{"compound": "K2CaMnV2O8", "space_group": "P-3m1", "method": "PBEsol+DMFT", "computed VBM–CBM gap [eV]": 3.08}
{"compound": "TiCrB4", "space_group": "P6/mmm", "method": "HSE06", "computed VBM–CBM gap [eV]": 0.00}
{"compound": "CuBiS2", "space_group": "I-42d", "system": "in the CuInS2 lattice", "method": "PBEsol", "computed VBM–CBM gap [eV]": 0.00, "lab value": "unstrained CuBiS2 (Pnma): band gap = 1.65 eV"}
{"compound": "Ta5Nb2", "space_group": "I4/mmm", "method": "rMS-RPBEl", "computed VBM–CBM gap [eV]": 0.00}
{"compound": "TlSe-type In0.5Ga0.5Se", "system": "+2.4% [110] uniaxial strain, lateral dimensions fixed", "method": "HSE06", "computed VBM–CBM gap [eV]": 0.33}
{"compound": "K2WCl4I2", "space_group": "I4/mmm", "method": "r2SCAN", "computed VBM–CBM gap [eV]": 0.00}
{"compound": "strontium trisulfide (SrS3)", "space_group": "P-42_1m", "method": "AM05", "computed VBM–CBM gap [eV]": 1.38}
{"compound": "Cs2ScCl5", "space_group": "P4/mmm", "method": "HSE06", "computed VBM–CBM gap [eV]": 5.15}
{"compound": "Pt3NiZn", "space_group": "Cmcm", "system": "spins ferromagnetic", "method": "r2SCAN", "computed VBM–CBM gap [eV]": 0.00}
{"compound": "PbSrPBr", "space_group": "R3m", "system": "+1.5% [1-100] uniaxial strain, lateral dimensions fixed", "method": "vdW-DF-cx", "computed VBM–CBM gap [eV]": 1.41}
{"compound": "La2Mo2Al2C", "space_group": "C2/m", "system": "on the lattice of La2Fe2Al2C", "method": "r2SCAN", "computed VBM–CBM gap [eV]": 0.00}
{"compound": "molybdenum trisulfide (MoS3)", "space_group": "Imma", "method": "TASK", "computed VBM–CBM gap [eV]": 0.00}
{"compound": "C2HgN2O2", "space_group": "Cmce", "method": "mBEEF", "computed VBM–CBM gap [eV]": 4.10, "lab value": "optical gap = 4.4 eV (optical measurement)"}
{"compound": "Hf2ZrVN4", "space_group": "Pmmm", "system": "external pressure of 9 GPa", "method": "HSE06", "computed VBM–CBM gap [eV]": 0.00}
{"compound": "LiAgIn2Se4", "space_group": "I-4", "system": "biaxially strained by +1% in the (100) plane", "method": "PBE0", "computed VBM–CBM gap [eV]": 2.39}
{"compound": "C6H6N2O4Se", "space_group": "Cc", "method": "r²SCANh", "computed VBM–CBM gap [eV]": 3.73}